shandite-type Pb2Ni3Se2 [R-3m, rhombohedral] (+0.75% biaxial strain in the (10-10) plane) was studied in DFT (PBEsol), where its N(E) within ~0.2 eV of EF equals 0.554 states/eV per atom, its E(ε) − E(0) equals 0.564 meV atom⁻¹ and its ⟨σ∥⟩ (tension positive) equals 0.693 GPa.
α-NaS was studied in hybrid DFT (HSE06), where its theoretical smallest direct gap equals 2.899 eV.
Within DFT (PBE), SrKCO3F [P-6m2, hexagonal] (on the lattice of KCaCO3F) is found to have an avg. NN distance rNN of 1.782 Å and an average distance from the Sr site to its 2 nearest neighbors of 2.248 Å.
Cs2Se3 (cesium selenide) [Cmc2_1, orthorhombic] was studied in DFT (LDA), where its hole effective mass (harmonic mean over directions) equals 1.193 m_0.
Within TPSS, the Ni-Cu-Al compound NiCuAl2 [P4/mmm, tetragonal] (+2% biaxial strain in the (001) plane, other dimensions held) is found to have a N(E) within ~0.2 eV of EF of 0.254 states/eV per atom.
zinc-blende BP [F-43m] (+1.2% biaxial strain in the (110) plane) was studied in DFT (PBEsol), where its ρ equals 2.941 g/cm3, its avg. NN distance rNN equals 1.965 Å, its shortest bond length from B to its first coordination sphere equals 1.965 Å, its maximum first-shell B–neighbour separation r_max equals 1.978 Å and its strain along the (110) plane normal equals -0.293 %. As measured, unstrained BP (sphalerite, F-43m) has a density of 2.97 g/cm³ (theoretical (X-ray) density).
Within DFT (PBE), SnSiO4 [R-3m, rhombohedral] (remark: doubtful) is found to have a hole effective mass (harmonic mean over directions) of 3.944 m_0.
Ba2MnFeO6 (barium manganese iron oxide) [P4/mmm, tetragonal] was studied in DFT (PBE) (remark: doubtful: it includes the strain energy of another functional's geometry), where its formation energy from the elements equals -2.12 eV per atom.
Cs2Se (cesium selenide) [P6_3/mmc, hexagonal] was studied in LAK, where its theoretical smallest direct gap equals 2.697 eV.
CdSn5S6 [Pm] (-0.75% biaxial strain in the (010) plane) was studied in rVV10, where its hole effective mass (harmonic mean over directions) equals 0.408 m_0, its E(ε) − E(0) equals 0.535 meV atom⁻¹ and its ⟨σ∥⟩ (tension positive) equals -0.455 GPa.
WMoS4 (tungsten molybdenum sulfide) [R3m, rhombohedral] (+2% uniaxial strain along [11-20]) was studied in PBE+D3(BJ), where its hole effective mass (harmonic mean over directions) equals 0.623 m_0, its E(ε) − E(0) equals 4.439 meV atom⁻¹ and its σ_uniaxial (tensile > 0) equals 4.171 GPa.
rutile-type ZrO2 [P42/mnm] was studied in WC, where its theoretical Eg equals 3.58 eV. Measurements on ZrO2 (phase not stated) find a band gap of 5.8 eV (gate oxide).
the Mg-Ni-In compound MgNi2In [Fm-3m, cubic] (on the lattice of MgAg2In) was studied in DFT (PBEsol), where its DOS at EF equals 0.788 states/eV per atom and its average electron speed at the Fermi level equals 4.898 10⁵ m/s.
Within DFT (PBE), PbPdO2 [Imma] (+0.75% uniaxial strain along [001]) is found to have a maximum first-shell O–neighbour separation r_max of 2.061 Å and an average strain perpendicular to the loading direction of -0.240 %.
Within SCAN, ZrTa4CN4 [R3m, rhombohedral] (at 7.5 GPa) is found to have a N(E) within ~0.2 eV of EF of 0.377 states/eV per atom.
Within DFT (PBEsol), fluorite-type CrH2 (on the lattice of VH2) is found to have a net spin moment of 0.37 μB per atom.
DyNbS4 (dysprosium niobium sulfide) [I-4m2, tetragonal] (at 3 GPa) was studied in DFT (PBEsol), where its atomic volume equals 21.9 A^3/atom.
β-Li3Sb was studied in vdW-DF-C09, where its theoretical Eg equals 0.75 eV. Measurements on it find a band gap of 1.25 eV (β).
Co [Fm-3m, cubic] (spins ferromagnetic) was studied in DFT (r2SCAN), where its atomic volume equals 10.8 A^3/atom. In experiments on Co (Fm-3m), the volume is 11.13 Å³/atom (291 K, diffraction).
Within MACE-MPA-0 (machine-learned potential), TiO2 (titanium oxide) [P4_2/mnm, tetragonal] (on the lattice of SnO2) is found to have a minimum optical phonon frequency ω_min at the Γ point (imaginary modes negative) of -325.2 1/cm.
Within DFT (PBE), the Co-Pt-Ni compound Co2PtNi9 [P4/mmm, tetragonal] is found to have a formation energy from the elements of -0.02 eV per atom.
Within HSE06@PBE, In2GaAlS6 (indium gallium aluminum sulfide) [P-6m2, hexagonal] is found to have a theoretical Eg of 1.27 eV.
Within GFN1-xTB (tight binding), ScGa3N4 [P-6m2] (remark: doubtful: it relaxed to a cell whose proportions differ from the given one's by over 8%) is found to have an atomic volume of 11.7 A^3/atom.
Within Stillinger-Weber (force field), ZnCd3Te4 (zinc cadmium telluride) [P-43m, cubic] is found to have an atomic volume of 32.5 A^3/atom.
MgPdTe4 (magnesium palladium telluride) [P2_1/c, monoclinic] was studied in DFT (PBEsol), where its average distance from the Pd site to its 6 nearest neighbors equals 2.738 Å.
Within DFT (r2SCAN), ScAl3N4 (scandium aluminum nitride) [Cm, monoclinic] (+1% biaxial strain in the (100) plane) is found to have a theoretical smallest direct gap of 4.159 eV.
Pt4GeV [P-6m2, hexagonal] (+1.2% biaxial strain in the (0001) plane) was studied in MACE-MPA-0 (machine-learned potential), where its E(ε) − E(0) equals 4.501 meV atom⁻¹ and its ⟨σ∥⟩ (tension positive) equals 3.857 GPa.
Within rev-vdW-DF2, TiReSe4 [P-6m2] (at 1.5 GPa) is found to have an atomic volume of 20.4 A^3/atom.
Within DFT (PBE), CaMg2Sb2 (calcium magnesium antimonide) [P-3m1, trigonal] (-0.5% uniaxial strain along [11-20]) is found to have a unit cell dimension a of 4.688 Å, a cell length c of 7.591 Å, a ρ of 3.830 g/cm3, an avg. NN distance rNN of 2.946 Å, a shortest bond length from Ca to its first coordination sphere of 3.273 Å and a maximum first-shell Ca–neighbour separation r_max of 3.283 Å. When unstrained CaMg2Sb2 (Al2CaSi2 type, P-3m1) is measured, the density is 3.95 g/cm³ (direct density measurement). When unstrained CaMg2Sb2 (CaAl2Si2 type, trigonal, P-3m1) is measured, a = 4.66, c = 7.58 Å (literature diffraction).
Within PBE+D3(BJ), Mo3WS3Se5 [P3m1, trigonal] (+1.6% biaxial strain in the (0001) plane) is found to have a hole effective mass (harmonic mean over directions) of 0.832 m_0, an E(ε) − E(0) of 6.886 meV atom⁻¹ and a ⟨σ∥⟩ (tension positive) of 3.714 GPa.
Within HSE06@PBE, MgAl2S4 (magnesium aluminum sulfide) [Pnma, orthorhombic] (+0.75% biaxial strain in the (010) plane) is found to have a theoretical Eg of 4.00 eV. In the lab, MgAl2S4 (Pnma) shows an optical gap of 4.33 eV (at 13 K, by optical absorption, on a single crystal).
PbRuSrBaO6 [I-4, tetragonal] was studied in HSEsol, where its net spin moment equals 0.24 μB per atom.